[r2SCAN] Y2Te3 [Fddd], Zr substituting for Y (site 1 of 2), 1 in 16: calculated widest band gap in the vicinity of the Fermi level = 0.828 eV, calculated energy separation between the highest filled and lowest empty states = 0.000 eV
[DSH] Mg2BiVO6 [Cmcm], Se on the O site (Se_{O}) (4-fold site), 1 in 24: calculated widest band gap in the vicinity of the Fermi level = 4.875 eV, calculated energy separation between the highest filled and lowest empty states = 4.875 eV
[HSE06] BaLu2O4 [Fd-3m], Hf on the Lu site (Hf_{Lu}), 25% Hf: calculated widest band gap in the vicinity of the Fermi level = 4.213 eV, calculated energy separation between the highest filled and lowest empty states = 0.000 eV
[HSE06] fergusonite lanthanum niobate, Ir on the Nb site (Ir_{Nb}), 1 in 4: calculated widest band gap in the vicinity of the Fermi level = 1.539 eV, calculated energy separation between the highest filled and lowest empty states = 1.539 eV, total spin moment m_s of the cell = 2 μ_B; vs observed: undoped LaNbO4 (monoclinic fergusonite, C2/c): band gap = 4.35 eV (powder, UV-vis diffuse reflectance)
[evGW0@r2SCAN] Cd3O2S [Cc] (remark: doubtful: the k-mesh, or the interpolation on it, may be too coarse): calculated widest band gap in the vicinity of the Fermi level = 0.317 eV, calculated energy separation between the highest filled and lowest empty states = 0.317 eV
[RS-DDH] beta-aluminum titanate, Pd on the Al site (Pd_{Al}), 25% Pd: calculated widest band gap in the vicinity of the Fermi level = 2.806 eV, calculated energy separation between the highest filled and lowest empty states = 2.806 eV, total spin moment m_s of the cell = 1 μ_B, maximum local spin moment = 0.632 μ_B
[HSE06] Hg2Zn5S6Se [Cm]: calculated widest band gap in the vicinity of the Fermi level = 1.784 eV, calculated energy separation between the highest filled and lowest empty states = 1.784 eV
[r2SCAN+D3(BJ)] TiCu3O4 [P2/m], neutral missing Cu atom (v_{Cu}) (site 1 of 3), 32-atom cell (remark: doubtful: the moment doesn't fit the electron count, so bands are partly filled on this k-mesh): calculated widest band gap in the vicinity of the Fermi level = 0.400 eV, calculated energy separation between the highest filled and lowest empty states = 0.000 eV; vs observed: undoped TiCu3O4 (phase not stated): optical gap = 2.15 eV (powder, Tauc plot with exponent 1/2, UV-Vis DRS Tauc plot)